Calculated properties

compound	symmetry	system	functional	remark	result	expt.
CsHgBiF6	P312	-	hybrid DFT (HSE06)	-	theoretical E_g^dir 4.961 eV; G_VRH 6.47 GPa; Young's modulus (Voigt–Reuss–Hill average) 17.54 GPa; elastic stiffness constant C11 42.66 GPa; elastic stiffness constant C12 31.75 GPa; elastic stiffness constant C13 13.15 GPa	-
LiRh2Sn	Fm-3m	-	DFT (PBEsol)	-	average DOS within approximately ±0.2 eV of the Fermi level 0.303 states/eV per atom; ⟨v_F⟩ 7.410 10⁵ m/s	-
WC-type NbN	P-6m2	-2% biaxial strain in the (10-10) plane	DFT (LDA)	-	volume 10.4 Å³/atom	unstrained NbN (P-6m2): volume 10.44 Å³/atom (diffraction)
TeSe2	C2	at a pressure of 4 GPa	HSE06+D3(BJ)	-	theoretical VBM–CBM gap 0.60 eV	-
KLi5H4At2	C222	-	DFT (r2SCAN)	-	lowest zone-centre optic mode frequency (negative when imaginary) -227.8 cm⁻¹; mean high-frequency relative permittivity 4.043; long-wavelength refractive index n_∞ averaged over polarisation directions 2.011	-
CsLi2F3	I4/mmm	-	DFT (LDA)	-	volume 12.4 Å³/atom	-
Mg2CdZn3Te6	P3m1	+2.4% (0001) biaxial strain	ωB97X	-	theoretical E_g^dir 5.909 eV	-
TiIrRh2	P4/mmm	-	HSEsol	-	theoretical VBM–CBM gap 0.00 eV	-
Na2AgAuF8	Fmmm	-	DFT (r2SCAN)	-	formation enthalpy -1.90 eV atom⁻¹	-
EuIn2O4I	P4/mmm	-	DFT (r2SCAN)	without LO-TO splitting	top zone-centre optical mode 558 cm⁻¹	-
AgInAt4	I-4	-	DFT (LDA)	-	formation enthalpy -0.43 eV atom⁻¹	-
AgIn2Ga	Cm	-	BEEF-vdW	-	volume 23.7 Å³/atom	-